PBE predicts that PbBiO2Cl (space group Cmcm, No. 63) (+4.5% shear strain between [010] and [001]) has a mean distance to the closest neighbouring atom of 2.484 Å, a shortest Bi–neighbor distance in the first coordination shell of 2.241 Å and a d_max from Bi to its first coordination shell of 2.254 Å.
LDA gives MnPS3 (space group C2/m, No. 12) (-0.8% biaxial strain in the (001) plane) a largest local spin magnetic moment μ_spin of 4.132 μB. Experiment gives unstrained MnPS3 (monoclinic layered, antiferromagnetic, C2/m) an ordered moment of 4.43 μB (for Mn, neutron powder diffraction).
PBE predicts that L12 Cu3Al has a theoretical density of 7.188 g/cc, a mean distance to the closest neighbouring atom of 2.610 Å, an a-axis length of 3.691 Å and an avg. NN distance at the Al site (12 neighbors) of 2.610 Å.
PET-OMat-S (machine-learned potential) gives AgCo (space group R-3m, No. 166) a ΔHf of 0.43 eV atom⁻¹.
r2SCAN gives TiCd (space group P4/nmm, No. 129) a cell volume per atom of 18.8 Å3/atom. When it is measured, the volume is 18.88 Å³/atom (diffraction).
SCAN predicts that MgCO3 (space group Pnma) has a theoretical bandgap energy of 5.23 eV.
PBE gives LaPdInO4 (space group I4mm) (at 4 GPa) (remark: doubtful) a density of states N(E) averaged over approximately EF ± 0.2 eV of 0.099 states/eV per atom.
HSE06 predicts that LiAuO (space group I4/mmm, No. 139) (on the lattice of LiAgO) has a theoretical bandgap energy of 1.99 eV.